With PET-MAD-S 1.6 (machine-learned potential), we obtain for platinum molybdenum sulfide (PtMoS₄) (No. 74) (remark: without LO-TO splitting) a highest-frequency Γ mode without LO–TO splitting of 370 cm-1.
With SevenNet-0 (machine-learned potential), we obtain for CoVTe4 (Cmmm) (remark: without LO-TO splitting) a highest-frequency Γ mode without LO–TO splitting of 181 cm-1.
With MACE-MPA-0 (machine-learned potential), we obtain for the Pt-Cd compound PtCd₄ (No. 125) (remark: without LO-TO splitting) a highest-frequency Γ mode without LO–TO splitting of 136 cm-1.
With MACE-MPA-0 (machine-learned potential), we obtain for β-Sn3N4 (P63/m) (remark: without LO-TO splitting) a highest-frequency Γ mode without LO–TO splitting of 705 cm-1.
Calculations on B2 ScRu (Pm-3m) (-2.4% uniaxial strain along [001]) with MACE-MPA-0 (machine-learned potential) (remark: without LO-TO splitting) yield a highest-frequency Γ mode without LO–TO splitting of 174 cm-1.
With PBE+D3(BJ), we obtain for ordered CdI₁.₅Cl₀.₅ (No. 166) ((0001) biaxial strain, ε = +0.8%) (remark: without LO-TO splitting) a highest-frequency Γ mode without LO–TO splitting of 172 cm-1.
Calculations on an isolated sheet of tantalum selenide (TaSe₂) with PBE (remark: without LO-TO splitting) yield a highest-frequency Γ mode without LO–TO splitting of 252 cm-1.
Calculations on KLaTi2O6 (Amm2) with SevenNet-l3i5 (machine-learned potential) (remark: without LO-TO splitting) yield a highest-frequency Γ mode without LO–TO splitting of 716 cm-1.
Calculations on silver aluminum germanide (AgAlGe) (No. 216) with PBEsol (remark: without LO-TO splitting) yield a highest-frequency Γ mode without LO–TO splitting of 227 cm-1.
With WC, we obtain for Si3C5 (P-43m) (-2.25% biaxial strain in the (001) plane) (remark: without LO-TO splitting) a highest-frequency Γ mode without LO–TO splitting of 929 cm-1.
With PBE, we obtain for Cd2HgS3 (Imm2) (remark: without LO-TO splitting) a highest-frequency Γ mode without LO–TO splitting of 283 cm-1.
Calculations on ordered W₀.₂₅Mo₀.₇₅S₂ (No. 44) with PET-OMat-S+D3(BJ) (machine-learned potential) (remark: without LO-TO splitting) yield a highest-frequency Γ mode without LO–TO splitting of 459 cm-1.
Calculations on Sr2TiIrO6 (I4/m) with MACE-MPA-0 (machine-learned potential) (remark: without LO-TO splitting) yield a highest-frequency Γ mode without LO–TO splitting of 695 cm-1.
Calculations on AlNbO4 (P-4m2) (at 5 GPa) with PBE (remark: without LO-TO splitting) yield a highest-frequency Γ mode without LO–TO splitting of 733 cm-1.
With SevenNet-l3i5 (machine-learned potential), we obtain for the Ir-Cu-Ni-Al compound IrCu₂NiAl₄ (No. 25) (remark: without LO-TO splitting) a highest-frequency Γ mode without LO–TO splitting of 345 cm-1.
With optB88-vdW, we obtain for 2H-WS2 (P63/mmc) (remark: without LO-TO splitting) a highest-frequency Γ mode without LO–TO splitting of 423 cm-1. Experimentally, it has a highest zone-centre phonon of 438 cm⁻¹ (at 300 K, by infrared reflectance, on a pressed pellet).
With PET-OMat-S (machine-learned potential), we obtain for Ni₄HCl (No. 10) (remark: without LO-TO splitting) a highest-frequency Γ mode without LO–TO splitting of 839 cm-1.
Calculations on Na₆CTe (No. 187) with PET-MAD-S 1.6 (machine-learned potential) (remark: without LO-TO splitting) yield a highest-frequency Γ mode without LO–TO splitting of 342 cm-1.
Calculations on the Cu-In-Al compound CuInAl (No. 216) with SevenNet-0 (machine-learned potential) (remark: without LO-TO splitting) yield a highest-frequency Γ mode without LO–TO splitting of 191 cm-1.
Calculations on titanium germanide (TiGe) (No. 216) (in the SnGe lattice) with PBE (remark: without LO-TO splitting) yield a highest-frequency Γ mode without LO–TO splitting of 184 cm-1.
Calculations on ordered Cd₀.₅Zn₀.₅S (No. 156) ((112̄0) biaxial strain, ε = -1%) with PBEsol (remark: without LO-TO splitting) yield a highest-frequency Γ mode without LO–TO splitting of 331 cm-1.
With PBE, we obtain for scandium aluminum oxide (Sc₃AlO₆) (No. 146) (remark: without LO-TO splitting) a highest-frequency Γ mode without LO–TO splitting of 645 cm-1.
With PBEsol, we obtain for TaK₂SbO₆ (No. 225) (remark: without LO-TO splitting) a highest-frequency Γ mode without LO–TO splitting of 868 cm-1.
With GFN1-xTB (tight binding), we obtain for ordered AlP₀.₅As₀.₂₅Sb₀.₂₅ (No. 25) (uniaxially strained by +2% along [010], zero transverse strain) (remark: without LO-TO splitting) a highest-frequency Γ mode without LO–TO splitting of 387 cm-1.
Calculations on EuFe2PAs (I4mm) with SevenNet-0 (machine-learned potential) (remark: without LO-TO splitting) yield a highest-frequency Γ mode without LO–TO splitting of 377 cm-1.
With vdW-DF-C09, we obtain for CdCl2-type CoCl2 (R-3m) (+1.6% uniaxial strain along [11-20]) (remark: without LO-TO splitting) a highest-frequency Γ mode without LO–TO splitting of 274 cm-1.
Calculations on rock-salt TaC (No. 225) with LDA (remark: without LO-TO splitting) yield a highest-frequency Γ mode without LO–TO splitting of 575 cm-1.
With EAM (force field), we obtain for the Ti-W-Al compound TiWAl₆ (No. 12) (remark: doubtful: it relaxed to a cell whose proportions differ from the given one's by over 8%; without LO-TO splitting) a highest-frequency Γ mode without LO–TO splitting of 288 cm-1.
Calculations on rutile SnO₂ (under 5 GPa) with rigid-ion Morse (force field) (remark: without LO-TO splitting) yield a highest-frequency Γ mode without LO–TO splitting of 887 cm-1. Experimentally, SnO2 (rutile, P42/mnm) at ambient pressure has a highest zone-centre phonon of 776 cm⁻¹ (B2g Raman).
Calculations on In2BSb3 (P-3m1) with MACE-MPA-0 (machine-learned potential) (remark: without LO-TO splitting) yield a highest-frequency Γ mode without LO–TO splitting of 207 cm-1.
With PBE+D3, we obtain for an isolated sheet of tin oxide (SnO) (remark: without LO-TO splitting) a highest-frequency Γ mode without LO–TO splitting of 546 cm-1.
With optB88-vdW, we obtain for L12 NbRu3 (Pm-3m) (remark: without LO-TO splitting) a highest-frequency Γ mode without LO–TO splitting of 195 cm-1.